First-principles data

Crystal & Space group & Case & expt. & Theory & Remark & Result \\
\hline
Ti6CSb & R-3 & - & - & PBEsol+DMFT & - & calculated energy gap 0.0 eV \\
BeZn3Se4 & P-43m & -1.5% uniaxial strain along [001] & - & GLLB-SC & - & harmonic average of the effective mass of holes over crystal directions 0.454 m₀ \\
Y2Hg2In & P4/mbm & - & - & r²SCAN & - & heat of formation -0.6 eV per atom \\
VSn & P6/mmm & +2% (10-10) biaxial strain & - & PBEsol+DMFT & - & maximum long-time d-shell magnetic moment in the paramagnetic phase 0.561 μB; maximum short-time (τ = 0) d-shell moment 2.014 μB; ratio of the quasiparticle effective mass to the band mass 1.617 \\
TaNbRh6 & P4/mmm & -4.5% (001) biaxial strain & - & MS1 & - & cell volume per atom 14 A^3/atom \\
Fe5BiSe4 & Immm & - & - & HSE & not the ground state & magnetization M 1.9 μB per atom \\
KNiCl3 & Pm-3m & lattice fixed to that of KHgCl3 & - & GGA-PBEsol & - & average DOS within approximately ±0.2 eV of the Fermi level 0.445 states/eV per atom; spin polarisation near the Fermi level -39.94 %; G_Hill 4.84 GPa; Young's modulus (Voigt–Reuss–Hill average) 11.30 GPa; C11 6.68 GPa; C12 5.16 GPa \\
TaRhCoPt & Pmmm & -1% uniaxial strain along [001] & - & DFT-LDA & - & average DOS within approximately ±0.2 eV of the Fermi level 0.729 states/eV per atom; Fermi-surface average of v_F 2.929 10⁵ m/s; spin polarisation near the Fermi level -1.45 %; largest single-site spin moment (m_max) 0.232 μB; strain energy E_s 1.390 meV per atom; σ_uniaxial (tensile > 0) -3.156 GPa \\
CoB & I41/amd & +1% biaxial strain in the (001) plane & - & DFT-LDA & - & average DOS within approximately ±0.2 eV of the Fermi level 0.735 states/eV per atom \\
W2AlC & P63/mmc & - & - & optB86b-vdW & - & average DOS within approximately ±0.2 eV of the Fermi level 0.653 states/eV per atom \\
In3Ag2Co2Sb3 & P3m1 & at 4 GPa & - & OFR2 & - & cell volume per atom 20 A^3/atom \\
FeSi2 & Fm-3m & - & FeSi2 (P4/mmm): volume 12.88 Å³/atom (diffraction) & GGA-PBEsol & - & cell volume per atom 13 A^3/atom \\
MnFe2PdNi2 & Pmmm & P = 3 GPa & - & r²SCAN & - & average DOS within approximately ±0.4 eV of the Fermi level 0.612 states/eV per atom; largest single-site spin moment (m_max) 3.508 μB \\
TiSnPtTe6 & Cm & - & - & sX-LDA & - & calculated energy gap 0.2 eV \\
MoVPt2S8 & P2 & - & - & HSE & doubtful & magnetization M 0.1 μB per atom \\
NbMn8Ni3 & P3m1 & - & - & N12 & doubtful & cell volume per atom 11 A^3/atom \\
Co2Al2Sn & P-3m1 & lattice fixed to that of Co2Al2Ge & - & HSE & - & calculated energy gap 0.0 eV \\
Ce2Ir3PdSi4 & P-4m2 & - & - & SevenNet-0 (machine-learned potential) & - & heat of formation -1.0 eV per atom \\
TiS2O6 & P-3m1 & - & - & optB88-vdW & - & harmonic average of the effective mass of holes over crystal directions 1.224 m₀ \\
PbZrO3 & I4/m & P = 5 GPa & - & HSE & - & calculated lowest direct bandgap 2.949 eV \\
YAu2GaAl & P4/nmm & +1.6% (001) biaxial strain & - & r²SCAN & - & cell volume per atom 20 A^3/atom \\
NbVPt14 & P-1 & - & - & SevenNet-0 (machine-learned potential) & - & lowest ω_opt(Γ) (< 0 if imaginary) 48.14 1/cm \\
Ca3YPt4 & I4/mmm & +1.5% [001] uniaxial strain & - & AM05 & - & average DOS within approximately ±0.2 eV of the Fermi level 0.312 states/eV per atom \\
Cd3HgTe4 & R3m & - & - & r²SCAN & - & harmonic average of the effective mass of holes over crystal directions 0.127 m₀ \\
Ti3Nb3Ge4 & Amm2 & +2% (001) biaxial strain & - & SevenNet-l3i5 (machine-learned potential) & - & cell volume per atom 17 A^3/atom \\
Ti2VPtN & P4/mmm & -0.5% (110) biaxial strain & - & PET-OMAD-S (machine-learned potential) & - & cell volume per atom 13 A^3/atom \\
HgMg2S2Se & R3m & - & - & GGA-PBEsol & - & heat of formation -1.0 eV per atom \\
Ba2PtO2F2 & I4/mmm & - & - & AM05+U & - & average DOS within approximately ±0.2 eV of the Fermi level 0.463 states/eV per atom \\
Cr4CN & I-4m2 & - & - & PBEsol+DMFT & - & calculated energy gap 0.0 eV \\
Cu2SnSiP4 & I-4 & - & - & r²SCAN & - & heat of formation -0.1 eV per atom \\
CuInSe2 & C2/m & - & CuInSe2 (chalcopyrite, I-42d): band gap 1.04 eV & GGA-PBEsol & - & calculated energy gap 0.0 eV \\
C6H16B2Cl4N2 & P-1 & - & - & r²SCAN+D3(BJ) & doubtful & harmonic average of the effective mass of holes over crystal directions 3.171 m₀ \\